Computed values

We ran r2SCAN+rVV10 on MgIr2Ga2 (P-3m1) and found that its net magnetic moment is 0.00 μB per atom. When Lu<sub>2</sub>PtB<sub>3</sub>C<sub>3</sub>Bi (#146) is calculated with r2SCAN meta-GGA, the formation energy is -0.49 eV per atom. When VTaO<sub>4</sub> (#88) is calculated with r2SCAN+U, the largest atomic moment is 1.55 μB, the magnetisation is 0.35 T and the lead of parallel spins over the best other order is 1 meV per magnetic atom. When the (401) SnRb<sub>2</sub>Cl<sub>2</sub>F<sub>2</sub> surface (#62) is calculated with r2SCAN+rVV10, the surface energy is 0.23 J/m². We ran r2SCAN+rVV10 on AgNa<sub>2</sub>Sb (#63) and found that its bulk modulus is 28 GPa. We ran r2SCAN+rVV10 on VMg<sub>3</sub>Se<sub>4</sub> (#221) and found that its shear modulus is 49 GPa and its Young's modulus is 120 GPa. When Os<sub>7</sub>Cr<sub>3</sub>C<sub>2</sub> (#187) is calculated with r2SCAN meta-GGA, the largest atomic moment is 0.82 μB, the magnetisation is 0.00 T, the size of the spin polarisation at Fermi level is 0.00 % and the lead of parallel spins over the best other order is -7 meV per magnetic atom. We ran r2SCAN with independent particles and HSE06's gap on HfCd<sub>2</sub>O<sub>4</sub> (#62) and found that its Abbe number is 25.8. When trifluorosulfonium tetrafluoroborate ((SF<sub>3</sub>)(BF<sub>4</sub>)) (#62) is calculated with HSE06+D3, the net magnetic moment is 0.00 μB per atom. When ordered Hf<sub>0.5</sub>Zr<sub>0.5</sub>Se (#187) is calculated with r2SCAN meta-GGA, the bulk modulus is 131 GPa. When Cd<sub>5</sub>MgCa<sub>2</sub>BaAsP<sub>5</sub> (#8) is calculated with HSE06 hybrid DFT, the calculated least direct gap is 1.56 eV and the calculated band gap with spin-orbit coupling is 1.52 eV. We ran harmonic phonons (r2SCAN+U+rVV10, with PBEsol+U's Born charges) on Mg<sub>3</sub>CuO<sub>4</sub> (#139) and found that its lowest optical phonon at Γ (negative if imaginary) by r2SCAN+U is 193 cm⁻¹, its highest phonon at Γ without the LO shift by r2SCAN+U is 546 cm⁻¹, its lowest phonon among the waves that double the cell (negative if imaginary) by r2SCAN+U is -505 cm⁻¹, its most imaginary phonon (negative, or 0 if there is none) by r2SCAN+U is -505 cm⁻¹ and its top of the phonon spectrum by r2SCAN+U is 637 cm⁻¹. We ran Boltzmann equation in PET-MAD, on a structure that the potential relaxed and DFT didn't, with Cu's mass set to 27 on copper aluminum disulfide (CuAlS<sub>2</sub>) (#115) (temperature: 300, mass of: Cu, mass: 27.0) and found that its share of the lattice thermal conductivity that is tunnelling between modes at 300 K by the Boltzmann equation in a learned potential, with one element's mass changed is 0.86 %, its share of the heat-carrying phonons' scattering that is by four-phonon collisions at 300 K by the Boltzmann equation in a learned potential, with one element's mass changed is 15.1 %, its free path beyond which half of the heat is carried at 300 K by the Boltzmann equation in a learned potential, with one element's mass changed is 148.5 nm, its lattice thermal conductivity along a at 300 K by the Boltzmann equation in a learned potential, with one element's mass changed is 13.95 W/(m K), its lattice thermal conductivity along b at 300 K by the Boltzmann equation in a learned potential, with one element's mass changed is 13.95 W/(m K) and its lattice thermal conductivity along c at 300 K by the Boltzmann equation in a learned potential, with one element's mass changed is 9.90 W/(m K). When AlNaTe<sub>2</sub> (#140) is calculated with r2SCAN+rVV10, the density is 4.42 g/cm³, the energy above competing phases is -5 meV/atom and the cohesive energy is 3.28 eV/atom. We ran r2SCAN+rVV10 on Cs2GeI2Cl2 (Cmcm) and found that its density is 3.99 g/cm³ and its cohesive energy is 3.10 eV/atom. When Al<sub>3</sub>LiSiSb<sub>2</sub> (#156) (carriers: holes) is calculated with PBEsol, with HSE06's band energies, the hole mobility from full matrix elements, along the best axis is 760 cm²/(V s), the hole mobility in the basal plane, where the crystal is tetragonal, trigonal or hexagonal is 760 cm²/(V s), the hole mobility along c, where the crystal is tetragonal, trigonal or hexagonal is 350 cm²/(V s), the weighted hole mobility is 140 cm²/(V s), the momentum relaxation time of holes is 130 fs and the size of the Seebeck coefficient with 10¹⁸ holes per cm³, by that model is 340 μV/K. We ran DFT-LDA on Hf2Zr5NbN8 (Immm) and found that its repulsion by spin fluctuations μₛ is 0.07. We ran r2SCAN meta-GGA on the (101) cristobalite-type phosphorus oxynitride surface (#24) and found that its surface energy is 1.26 J/m². When AlSiCN (#26) is calculated with r2SCAN meta-GGA, the calculated band gap is 3.03 eV. When arsenic triselenide (As<sub>2</sub>Se<sub>3</sub>) (#4) is calculated with HSE06 hybrid DFT, the calculated least direct gap is 1.74 eV and the calculated band gap with spin-orbit coupling is 1.70 eV. In the lab, As2Se3 (amorphous) shows an optical gap of 1.76 eV (Tauc plot). In the lab, As2Se3 (phase not stated) shows a smallest direct gap of 2.2 eV (single crystal, optical absorption and photoconduction). We ran r2SCAN meta-GGA on Na<sub>4</sub>Zn<sub>3</sub>As<sub>3</sub>O<sub>12</sub>Cl (#218) and found that its formation energy is -1.73 eV per atom. When chalcopyrite zinc silicon arsenide is calculated with HSE06, on the structure from r2SCANh, of the electrons alone, at long wavelengths, the refractive index in HSE06 is 3.196 and the birefringence in HSE06 is 0.024. When it is measured, the refractive index is 3.1 (experimental value quoted from a compilation). When V<sub>3</sub>TiB<sub>4</sub> (#25) is calculated with r2SCAN meta-GGA, the resistivity at 300 K of a square wire 8 nm wide in r2SCAN is 26.1 μΩ cm. When Cs6Rb2HfSnO8 (P21) is calculated with r2SCAN meta-GGA, the bulk modulus is 30 GPa.